## wurtzstannite copper zinc silicon selenide
hybrid DFT (HSE06) results
calculated least direct gap: 1.68 eV
density: 5.17 g/cm³
energy above competing phases: -15 meV/atom
experiment: smallest direct gap 2.35 eV (wurtz-stannite, 300 K), density 5.22 g/cm³ (orthorhombic, experimental density)

## ReHf (space group #221)
DFT (r2SCAN) results
net moment: 0.00 μB per atom

## InNaP₂Se₆ (space group #43), wavelength: 213, thickness: 1000, diameter: 30, bias: 2, gap: HSE06, bands: semilocal
HSE06, with r2SCAN's spin-orbit correction results
calculated band gap in the photodiode: 2.44 eV

## VPuSi₃ (space group #194)
DFT (r2SCAN) results
net moment: 0.00 μB per atom

## HgZnO2 (space group R-3m), (01-12) surface
DFT (r2SCAN) results
ionization potential: 5.34 eV

## Ag2CdSiTeSe3 (space group Cm)
DFT (r2SCAN) results
density: 5.53 g/cm³
energy above competing phases: 51 meV/atom
cohesive energy: 3.04 eV/atom

## magnesium diarsenate (space group #5)
DFT (r2SCAN) results
bulk modulus: 117 GPa

## CdAg₂SiTe₄ (space group #121), temperature: 300, bands: hse06, carriers: holes, doping: 19
r2SCAN's bands fitted to HSE06's (with spin-orbit coupling) results
band gap of the bands used, in HSE06 with spin-orbit coupling: 0.90 eV

## Cu₁₃Si₂ (space group #2), (21̄0) facet
r2SCAN+rVV10 results
work function: 4.97 eV

## SnAg₂F₈ (space group #12), (001) facet
r2SCAN+rVV10 results
surface energy: 0.30 J/m²

## Cd₂MgTe₃ (space group #9)
r2SCAN+rVV10 results
energy of formation: -0.69 eV per atom

## Ba6O5 (space group C2/m)
DFT (r2SCAN) results
energy of formation: -2.45 eV per atom

## HgGeS (space group #59), (001) facet
r2SCAN+rVV10 results
remark: perhaps lowered by a distortion
surface energy: 0.31 J/m²

## Sr2OTe (space group P4/nmm)
DFT (r2SCAN) results
energy of formation: -2.51 eV per atom

## ordered Sn₀.₇₅Ge₀.₂₅O₂ (space group #71)
DFT (r2SCAN) results
energy of formation: -1.82 eV per atom

## Mg2Ge2AsP3 (space group C2)
DFT (r2SCAN) results
lattice thermal conductivity along a at 300 K by the Boltzmann equation in r2SCAN: 18.47 W/(m K)
lattice thermal conductivity along b at 300 K by the Boltzmann equation in r2SCAN: 15.98 W/(m K)
lattice thermal conductivity along c at 300 K by the Boltzmann equation in r2SCAN: 18.08 W/(m K)
free path beyond which half of the heat is carried at 300 K by the Boltzmann equation in r2SCAN: 175.8 nm
mean lattice thermal conductivity with one isotope of each element at 300 K by the Boltzmann equation in r2SCAN: 18.22 W/(m K)
share of the heat-carrying phonons' scattering that is by four-phonon collisions at 300 K by the Boltzmann equation in r2SCAN: 6.4 %

## BaSiP₂ (space group #15), temperature: 600, bands: hse06, carriers: holes, doping: 19
r2SCAN's bands fitted to HSE06's (with spin-orbit coupling) results
band gap of the bands used, in HSE06 with spin-orbit coupling: 1.42 eV

## Au₂GeO₃ (space group #36)
Boltzmann equation in r2SCAN results
share of the lattice thermal conductivity that is tunnelling between modes at 300 K by the Boltzmann equation in r2SCAN: 3.28 %
mean width of the phonons, as a share of their frequency, at 300 K by the Boltzmann equation in r2SCAN: 2.68 %

## Bi₂LaO₄Cl (space group #123)
hybrid DFT (HSE06) results
calculated band gap: 2.17 eV
experiment: Bi2LaO4Cl (P21/c): band gap 2.79 eV (powder, optical absorption edge)

## Co₄TaYB₄ (space group #123)
DFT (r2SCAN) results
shear modulus: 147 GPa
Young's modulus: 356 GPa

## nickel(II) metavanadate (space group #15)
r2SCAN+U results
calculated band gap: 2.89 eV

## Fe₁₃Ge₂ (space group #12), wavelength: 633, thickness: 10
r2SCAN, for the best-conducting or the mean polarisation results
remark: above a zero of ε1 at 2.56 eV that is too damped to count
energy of the lowest plasmon for the best-conducting or the mean polarisation: 16.74 eV

## Pa₂PrO₆ (space group #164), (011̄2) facet
DFT (r2SCAN) results
work function: 2.78 eV

## Cu₂Hf (space group #139)
DFT (r2SCAN) results
shear modulus: 44 GPa
Young's modulus: 119 GPa

## Pd₃Rh₃Zr₂ (space group #47)
DFT (r2SCAN) results
energy of formation: -0.76 eV per atom

## gamma-magnesium orthogermanate, (100) facet
DFT (r2SCAN) results
surface energy: 1.66 J/m²

## Hf₂YN₃ (space group #164)
DFT (r2SCAN) results
contrast of the reflectance between polarisations at 633 nm: 2 points
mean ε2 of the transitions between bands from 800 to 2500 nm: 10.5
mean absorption of a small sphere in water from 700 to 1350 nm: 1.3 μm² per μm³
mean absorption of a small sphere in water from 400 to 700 nm: 59.1 μm² per μm³

## SnP4O12 (space group Pbcn)
DFT (r2SCAN) results
density: 3.02 g/cm³
energy above competing phases: 19 meV/atom
cohesive energy: 5.16 eV/atom

## GdFe5Si3 (space group P4/mmm)
DFT (r2SCAN) results
density: 6.96 g/cm³
energy above competing phases: 35 meV/atom
cohesive energy: 4.96 eV/atom
states at Fermi level: 0.57 per eV per atom

## Bi2Sb2Te3Se3 (space group R3m), (0001) surface
r2SCAN+rVV10 results
surface energy: 0.17 J/m²

## orthorhombic holmium ferrite
Boltzmann equation in r2SCAN+U results
share of the lattice thermal conductivity that is tunnelling between modes at 600 K by the Boltzmann equation in r2SCAN+U: 23.53 %
mean width of the phonons, as a share of their frequency, at 600 K by the Boltzmann equation in r2SCAN+U: 5.55 %

## rock-salt strontia (space group #225)
Boltzmann equation in r2SCAN results
share of the lattice thermal conductivity that is tunnelling between modes at 300 K by the Boltzmann equation in r2SCAN: 0.83 %
ratio of the best direction's lattice thermal conductivity to the worst's at 300 K by the Boltzmann equation in r2SCAN: 1.00
lattice thermal conductivity in its worst direction at 300 K by the Boltzmann equation in r2SCAN: 13.44 W/(m K)
mean width of the phonons, as a share of their frequency, at 300 K by the Boltzmann equation in r2SCAN: 2.86 %
mean lattice thermal conductivity at 300 K by the Boltzmann equation in r2SCAN: 13.44 W/(m K)
mean lattice thermal conductivity in r2SCAN at 300 K in grains of 20 nm: 4.18 W/(m K)
experiment: thermal conductivity 10 W/(m K) (ceramic, 298 K)